First-principles data

At the HSE06 level, YZn4Ga in Cmmm (remark: doubtful: it includes the strain energy of another functional's geometry) shows a formation energy from the elements of -0.31 eV atom⁻¹. According to r2SCAN, Ni2Ag2Cu3Al3 in Cm, monoclinic (under an applied pressure of 12 GPa) has a D(E) averaged from about 0.2 eV below to about 0.2 eV above E_F of 0.350 states/eV per atom. According to mBEEF, TaIr2 in Fd-3m, cubic has a formation energy from the elements of -0.27 eV atom⁻¹. At the r2SCAN level, LaScAg2Cd2Sb4 in P3m1, trigonal (remark: doubtful: the gap is so narrow that the bands may be inverted) shows an average electron effective mass of 0.42 m_0. According to PBEsol+DMFT, Ti2CoPd3Ge3 in Amm2, orthorhombic has a maximum long-time d-shell magnetic moment in the paramagnetic phase of 0.632 μB, a max. instantaneous d moment of 1.647 μB and a QP mass enhancement of 1.487. At the r2SCAN level, Ti4NbCo5 in P4/mmm, tetragonal (under an applied pressure of 12 GPa) (remark: doubtful) shows a D(E) averaged from about 0.2 eV below to about 0.2 eV above E_F of 0.717 states/eV per atom and a maximum atom-resolved spin moment of 1.159 μB. At the r2SCAN level, Hf3PtCu2Zn3 in P-62m, hexagonal shows a D(E) averaged from about 0.2 eV below to about 0.2 eV above E_F of 0.699 states/eV per atom. At the SevenNet-0 (machine-learned potential) level, SrPd5Ga2 in Immm, orthorhombic (-2.4% isotropic strain within the (100) plane) shows a cell volume per atom of 18.1 Å3/atom. At the r2SCAN level, PbHg2S3 in P3m1, trigonal shows a formation energy from the elements of -0.26 eV atom⁻¹. According to WC, hcp Mn (at 10 GPa, starting from hcp) (remark: doubtful) has an average electron speed at the Fermi level of 3.070 10⁵ m/s. As measured, unstrained TaSe2 (P63/mmc) has a volume of 21.58 Å³/atom (diffraction). At the r2SCAN+D3(BJ) level, 2Ha-TaSe2 (uniaxial strain ∥ [1-100]: +1.2%) shows a cell volume per atom of 22.4 Å3/atom. At the HSE06 level, ZnGa2AsPO7 in R3, rhombohedral shows a density of 4.298 g/cm3, an avg. NN distance r_NN of 1.759 Å, a cell parameter a of 4.990 Å, a c lattice constant of 22.73 Å and a ⟨d_NN⟩ (Zn site, 6-fold coordination) of 2.227 Å.